First-principles data

Pd4Al3Si (space group R3, rhombohedral) by GGA-PBE -> enthalpy of formation -0.81 eV atom⁻¹
Ag5InSn2 (space group Pmm2, orthorhombic), +0.8% (010) biaxial strain by GGA-PBE -> mean density of states in a window of roughly ±0.2 eV centred on EF 0.302 states/eV per atom, strain energy per atom 0.657 meV atom⁻¹, ⟨σ∥⟩ (tension positive) 0.659 GPa
KOs2S6 (space group Fd-3m, cubic) by GGA-PBE -> mean density of states in a window of roughly ±0.4 eV centred on EF 0.925 states/eV per atom
NiZrTa2O8 (space group P2, monoclinic) by PBE+U -> calculated gap between occupied and unoccupied bands at the sampled k-points (may overestimate the band gap, reported as 0 below 0.1 eV) 3.53 eV
Sr2TiSnO6 (space group C2/m, monoclinic) by r2SCAN+rVV10 -> calculated band-gap energy 3.24 eV
HgBa2CuO4 (space group P4/mmm, tetragonal), +3% (001) biaxial strain, out-of-plane dimension fixed by LDA -> nearest-neighbor distance averaged over all atoms 2.142 Å, distance from oxygen to the closest atom in its first coordination shell 1.958 Å, distance from O to its farthest first-shell neighbor 1.962 Å
ZrTi2N3 (space group P-3m1, trigonal), -1.5% (0001) biaxial strain by GGA-PBEsol -> mean density of states in a window of roughly ±0.2 eV centred on EF 0.354 states/eV per atom, strain energy per atom 7.461 meV atom⁻¹, ⟨σ∥⟩ (tension positive) -7.729 GPa
Cd4ZnSeS4 (space group Cm, monoclinic) by SevenNet-l3i5 (machine-learned potential) -> volume 25.5 Å³/atom
AgTaO3 (space group Pm-3m, cubic), in the KTaO3 lattice by LDA -> orientationally averaged effective hole mass (harmonic average) 1.647 m₀
ordered Ge0.5Si0.5O2 (space group P21, monoclinic), +2% axial strain in the [100] direction by PET-OMat-S (machine-learned potential) -> volume 15.7 Å³/atom
Sr2TiNbO6 (space group P4/mmm, tetragonal), +1.6% (110) biaxial strain, out-of-plane dimension fixed by WC -> mean density of states in a window of roughly ±0.2 eV centred on EF 0.218 states/eV per atom, strain energy per atom 8.586 meV atom⁻¹, ⟨σ∥⟩ (tension positive) 6.601 GPa
L12 AuAg3 (space group Pm-3m, cubic) by GGA-PBE -> mean density of states in a window of roughly ±0.2 eV centred on EF 0.315 states/eV per atom
IrAsI, freestanding sheet, in-plane εxx = εyy = -1.5% by LDA -> mean density of states in a window of roughly ±0.2 eV centred on EF 0.826 states/eV per atom, strain energy per atom 5.536 meV atom⁻¹, average in-plane stress (tensile positive) -1.367 N/m
ScLuO3 (space group P21/m) by GGA-PBEsol -> lowest optical-branch frequency at the BZ center (negative for an imaginary mode) 82.30 1/cm, average ε∞ 4.636, orientationally averaged refractive index in the long-wavelength limit 2.153
ordered Mg0.625Cd0.375Se (space group P222, orthorhombic) by PET-MAD-S 1.6 (machine-learned potential) (remark: without LO-TO splitting) -> top zone-centre optical mode 318 1/cm
V2O5 (space group Pbam, orthorhombic) by PBE0 -> calculated band-gap energy 3.13 eV [experiment: V2O5 (Pmmn): optical gap 2.31 eV (powder, diffuse reflectance)]
Pb2ZrCrO6 (space group Pmm2, orthorhombic) by PBE+U -> maximum site-projected spin moment 2.110 μB
TiPtSSe3 (space group P3m1, trigonal), in the SnPtSSe3 lattice by HSE -> calculated band-gap energy 0.00 eV
Mn3PtNi2Sb3 (space group P3m1, trigonal) by LDA -> magnetic moment 1.33 Bohr magnetons per atom
TaNbC (space group P3m1, trigonal) by r²SCAN -> mean density of states in a window of roughly ±0.2 eV centred on EF 0.252 states/eV per atom
GaY2BN4 (space group Cm, monoclinic) by GGA-PBE -> enthalpy of formation -0.85 eV atom⁻¹
MgTiO3 (space group P4mm, tetragonal) by PBE+U -> calculated smallest direct gap 3.647 eV [experiment: MgTiO3 (geikielite, R-3): band gap 3.7 eV]
CuZr (space group Pm-3m), -1% biaxial strain in the (111) plane by LDA+SOC (remark: doubtful: the average over energy may be far from the value at the Fermi level itself, and can even change the other way) -> mean density of states in a window of roughly ±0.2 eV centred on EF 1.343 states/eV per atom
HfPtS2Se2 (space group P3m1, trigonal) by GLLB-SC (remark: doubtful: the result may have an error that comes from the set-up or the analysis) -> average electron effective mass 0.60 m₀